Compound  Space group  Case  Theory  Remark  Result  measured
InAlPSb  #25  uniaxially strained by -2% along [001]  DFT (PBEsol)  without LO-TO splitting  ω_max(Γ) 368 1/cm  -
SnGeO4  #164  biaxial ε_∥ = +2%, (0001) plane  rVV10  -  a-axis length 3.176 Å; ρ_calc 5.490 g cm⁻³; ⟨d_NN⟩ 2.079 Å; shortest center-to-vertex distance in the Sn coordination polyhedron 2.114 Å; maximum distance from Sn to its first-shell neighbors 2.114 Å; out-of-plane strain normal to (0001) -1.661 %  -
magnesium metagermanate  #155  in the MgSnO3 lattice  DFT (PBE)  -  computed band-gap energy 1.75 eV  unstrained MgGeO3 (Pbca): optical gap 5.68 eV (polycrystal, 295 K, diffuse reflectance)
Sc2SnSiO7  #8  -  rigid-ion Morse (force field)  doubtful: it relaxed to a cell whose proportions differ from the given one's by over 8%  lowest optical phonon frequency at Γ (imaginary shown as negative) -56.62 1/cm  -
cobalt monoselenide  #194  -  MACE-MPA-0 (machine-learned potential)  -  volume per atom 15.0 Å3/atom  volume 15.12 Å³/atom (diffraction)
Sr2CaZr2O7  I4mm  -  SevenNet-0 (machine-learned potential)  -  heat of formation -3.13 eV atom⁻¹  -
Nb4CN2  #139  -  DFT (PBEsol)  -  computed band-gap energy 0.00 eV  -
LiRuY2  #225  -  PBEsol+SOC  -  volume per atom 20.2 Å3/atom  -
SnSiO4  P2  -4.5% uniaxial strain along [010]  DFT (PBEsol)  -  volume per atom 13.5 Å3/atom  -
Ta2V3CN4  #8  in the Ta2Nb3CN4 lattice  PBE+rVV10L  -  density of states N(E) averaged over approximately E_F ± 0.2 eV 0.517 states/eV per atom  -
orthorhombic germanium monoselenide  -  biaxial ε_∥ = -2%, (100) plane  DFT (LDA)  -  volume per atom 20.9 Å3/atom  unstrained GeSe (Pnma): volume 22.57 Å³/atom (diffraction)
epsilon-indium(II) selenide  #187  -  PBE+D3(BJ)  -  Hill-averaged shear modulus G_H 14.48 GPa; Young's modulus (Voigt–Reuss–Hill average) 36.79 GPa; elastic tensor component C11 61.99 GPa; elastic tensor component C12 22.68 GPa; elastic tensor component C13 13.20 GPa  -